- NaBa4Ta3O12 in Im-3m: B3PW91 theoretical electronic band gap 4.94 eV
- LiUN2 in I41/amd, (001) surface, 8.3 Å film: PBEsol+SOC (remark: doubtful) E_surf 0.97 J/m^2
- Rb2ReCl6 in Fm-3m, (111) surface, 5.7 Å film: HSEsol (remark: not the ground state) net spin moment 0.33 μB/atom
- TaB in Fm-3m: PBEsol volume per atom 11.9 Å³/atom [experiment: TaB (Cmcm): volume = 11.21 Å³/atom (diffraction)]
- CsNa2CuO2 in Fmmm: PBEsol (remark: doubtful: it relaxed to a cell whose proportions differ from the given one's by over 8%) 50th-percentile optical transition energy 5.664 eV
- Ga3Al2BAs6 in P3m1, Ge-for-Al substitution (site 1 of 2), 1 in 6: r2SCAN (remark: doubtful) total spin moment m_s of the cell 0.376 μ_B, largest local spin magnetic moment μ_spin 0.059 μ_B
- CdInAsS in R3m, Zn substituting for Cd, 1 in 7: PBEsol ΔE_sub -0.06 eV
- BaCu2Te2 in Pnma, (010) surface, 4.4 Å film: HSEsol CBM depth below vacuum 2.42 eV
- Sr4PbS5 in I4/m: OFR2 theoretical smallest valence-to-conduction band gap at the same k-point 2.544 eV
- CaCuF5 in C2/c, Na-for-Ca substitution, 1 in 4: r2SCAN (remark: not the ground state) lattice parameter a 8.880 Å, lattice parameter b 6.365 Å, unit-cell parameter c 7.472 Å, doped-site bond distance d_avg, averaged over the 7 nearest neighbours 2.328 Å, lattice volume change on a per-atom basis -0.875 %
- Ru7Rh2Ni in P3m1: LDA N(E) within ~0.4 eV of E_F 1.041 states/eV per atom
- CsBeF3 in P212121, (001) surface, 12.9 Å film: r2SCAN ionization potential 7.60 eV